Computed values

r2SCAN meta-GGA gives ScAlBN$_{3}$ (P3m1) (remark: doubtful) a directionally averaged hole effective mass (harmonic mean) of 0.690 m_0.
GGA-PBEsol predicts that ordered InSb$_{0.25}$As$_{0.5}$P$_{0.25}$ (P$\bar{4}$2m) has a crystal density of 5.460 g/cm^3, a mean nearest-neighbor separation of 2.623 Å, an a of 6.148 Å, a length of lattice vector c of 6.131 Å and an In-site bond length averaged over the 4 nearest neighbours of 2.661 Å.
GGA-PBEsol predicts that ordered Na$_{2}$AuSb$_{0.5}$As$_{0.5}$ (Amm2) (-1.5% biaxial strain in the (100) plane) (remark: doubtful: the gap is so narrow that the bands may be inverted) has a directionally averaged hole effective mass (harmonic mean) of 0.248 m_0.
B3LYP gives wurtzite indium nitride (P6$_{3}$mc) a calculated direct band gap of 1.009 eV. Measurements on it find a band gap of 0.7 eV (approximate).
SCAN predicts that ZrFe$_{6}$Ge$_{6}$ (P6/mmm) has a magnetization M of 1.10 Bohr magnetons per atom.
GGA-PBE gives ordered HfGe$_{0.5}$Si$_{0.5}$O$_{4}$ (Cmm2) (+3.6% shear strain between [001] and [100]) a directionally averaged hole effective mass (harmonic mean) of 2.121 m_0.
GGA-PBEsol gives C15 YIr2 (Fd-3m) (+0.5% biaxial strain in the (001) plane) a DOS near E$_{F}$ (about ±0.2 eV) of 0.597 states/eV per atom, a strain energy per atom of 0.786 meV atom⁻¹ and a ⟨σ$_{∥}$⟩ (tension positive) of 1.482 GPa.
GFN1-xTB (tight binding) gives 10H-silicon carbide (P3m1) (-3.6% uniaxial strain along [0001], other dimensions held) a strain energy per atom of 21.76 meV atom⁻¹ and a tension-positive uniaxial stress of -17.55 GPa.
GGA-PBEsol predicts that InAlN2 (P3m1) (-4.5% uniaxial strain along [0001]) (remark: doubtful) has a static dielectric constant of 10.6.
GGA-PBE predicts that ordered Sn$_{0.5}$Si$_{1.5}$GeC (Cm) (+2% uniaxial strain along [100], other dimensions held) has a calculated E$_{gap}$ of 0.00 eV.
GGA-PBEsol gives NiCu (Cmmm) an avg. Fermi velocity v$_{F}$ of 3.339 10⁵ m/s and a structural energy difference relative to the P4/mmm form of 17.84 meV atom⁻¹.
PET-MAD-S 1.6 (machine-learned potential) predicts that zirconium silicate (Cmmm) (on the lattice of GeSiO4) has a lowest optical-branch frequency at the BZ center (negative for an imaginary mode) of -196.1 cm-1.
GGA-PBEsol predicts that CaHfMoO$_{6}$ (P312) has an E$_{f}$ of -2.85 eV/atom.
GGA-PBE predicts that In$_{2}$GaNAs$_{2}$ (Imm2) has a crystal density of 5.731 g/cm^3, a mean nearest-neighbor separation of 2.287 Å, an a of 3.915 Å, a b lattice parameter of 12.22 Å, a length of lattice vector c of 5.610 Å and a N-site bond length averaged over the 4 nearest neighbours of 2.189 Å.
WC gives ordered Hf$_{0.5}$Zr$_{0.5}$O$_{2}$ (P$\bar{4}$m2) (+3% biaxial strain in the (100) plane) a calculated direct band gap of 4.139 eV.
r2SCAN meta-GGA predicts that ordered AgIn$_{0.5}$Ga$_{0.5}$Se$_{2}$ (I$\bar{4}$) has a C33 of 63.57 GPa, a C44 of 19.89 GPa, an isotropic Poisson ratio (VRH) of 0.371, a v$_{L}$ (polycrystal) of 3.641 km/s, a transverse elastic wave velocity in the polycrystal of 1.651 km/s and a Debye characteristic temperature from elastic data of 186.0 K.
GGA-PBE predicts that Ga2AlPAs2 (I-4m2) (+1% biaxial strain in the (001) plane) has a relative change in the (001) interplanar spacing of -0.878 %.
GGA-PBEsol predicts that SnC8Si (P1) has an a of 2.794 Å, a b lattice parameter of 4.828 Å, a length of lattice vector c of 6.596 Å, a crystal density of 4.954 g/cm^3 and a mean nearest-neighbor separation of 1.644 Å.
GGA-PBEsol gives γ-silicon nitride (+1.2% biaxial strain in the (001) plane) a crystal density of 3.949 g/cm^3, a mean nearest-neighbor separation of 1.812 Å, a shortest N nearest-neighbour distance of 1.787 Å, a longest N–neighbour distance in the first coordination sphere of 1.899 Å and a relative change in the (001) interplanar spacing of -0.864 %. Experimentally, unstrained Si3N4 (γ, Fd-3m) has a density of 3.93 g/cm³ (powder, X-ray density, X-ray diffraction).
GGA-PBEsol gives AlBN$_{2}$ (P3m1) (+3% biaxial strain in the (0001) plane) a lowest optical-branch frequency at the BZ center (negative for an imaginary mode) of 299.4 cm-1 and a ⟨ε$_{∞}$⟩ of 4.972.
DFT-LDA predicts that Hf$_{2}$NbTa$_{2}$C$_{5}$ (Imm2) has a calculated E$_{gap}$ of 0.00 eV.
SevenNet-l3i5 (machine-learned potential) predicts that Co4AlGe (P-6m2) (remark: without LO-TO splitting) has a highest optical phonon frequency at Γ of 360 cm-1.
GGA-PBE predicts that Ba$_{3}$ZrSn$_{2}$O$_{9}$ (Cmmm) (on the lattice of Ba3ZrTi2O9) has a calculated E$_{gap}$ of 2.35 eV.
PBE+D3(BJ) predicts that ordered W$_{0.5}$Mo$_{0.5}$SSe (P$\bar{6}$m2) (+0.75% uniaxial strain along [1-100]) (remark: doubtful) has a m$_{e}$* of 0.52 m_0.
r2SCAN meta-GGA gives corderoite (Hg$_{3}$S$_{2}$Cl$_{2}$) (I2$_{1}$3) a V/N of 26.5 Å^3/atom. Experiment gives it a volume of 25.52 Å³/atom (diffraction).
PW91 predicts that Ga$_{8}$P$_{5}$N$_{2}$Sb (R3m) has a V/N of 19.9 Å^3/atom.
DFT-LDA gives Na$_{2}$Ba$_{6}$BiAsO$_{12}$ (R$\bar{3}$) a crystal density of 6.388 g/cm^3, a mean nearest-neighbor separation of 2.192 Å, an a of 10.12 Å, a length of lattice vector c of 11.83 Å and an As-site bond length averaged over the 6 nearest neighbours of 1.893 Å.
PBE0@PBE predicts that Ca$_{6}$Sb$_{3}$Br$_{2}$Cl (P31m) has a calculated direct band gap of 2.714 eV.
DFT-LDA predicts that romarchite (tin monoxide) (+1.6% biaxial strain in the (100) plane) has a DOS near E$_{F}$ (about ±0.2 eV) of 0.045 states/eV per atom, a strain energy per atom of 0.967 meV atom⁻¹ and a ⟨σ$_{∥}$⟩ (tension positive) of 0.568 GPa.
r2SCAN meta-GGA gives LiAgCl$_{2}$ (R$\bar{3}$m) (-3% uniaxial strain along [0001]) a V/N of 19.1 Å^3/atom.
GGA-PBEsol gives K2GeAs2 (Ibam) (+2% biaxial strain in the (001) plane) a V/N of 31.2 Å^3/atom. In experiments on unstrained K2GeAs2 (Ibam), the volume is 30.58 Å³/atom (diffraction).
DFT-LDA predicts that magnesium diselenite (C2/c) has a calculated E$_{gap}$ of 3.25 eV.